crystal; symmetry; case; functional; volume [Å3/atom]; experiment
Sn2GeSiO8; Cmmm; -1% biaxial strain in the (010) plane; rigid-ion Morse (force field); 10; -
WMo3N4; P-3m1; +1.5% biaxial strain in the (0001) plane; PET-OMat-S (machine-learned potential); 10; -
B-lanthanum oxide; -; -; MACE-MPA-0 (machine-learned potential); 17; La2O3 (Ia-3): volume = 18.62 Å³/atom (diffraction)
Fe₈TaZr₃; R3m, No. 160; -; PBE; 14; -
CrNbCN; P3m1, No. 156; (112̄0) plane strained biaxially by +3%; PBE; 10; -
corundum-type indium sulfide; -; -; MACE-MPA-0 (machine-learned potential); 23; volume = 21.83 Å³/atom (diffraction)
VTaO₅; Pnma, No. 62; (001) plane strained biaxially by -2.4%; r2SCAN; 16; unstrained VTaO5 (Pnma): volume = 16.19 Å³/atom (diffraction)
carbon (C); R3̄, No. 148; -; PET-OMat-S (machine-learned potential); 6; C (Fd-3m): volume = 5.67 Å³/atom (313 K, diffraction)
ordered ZnS₀.₇₅Se₀.₂₅; Pm, No. 6; -; PBEsol; 20; -
InGa5PAs5; Cm; +1.5% biaxial strain in the (010) plane; GFN1-xTB (tight binding); 24; -
Cd₄SSeTe₂; P3m1, No. 156; (0001) plane strained biaxially by -1.5%; MACE-MPA-0 (machine-learned potential); 32; -
niobium arsenide (NbAs); I4₁md, No. 109; -; WC; 17; volume = 17.39 Å³/atom (diffraction)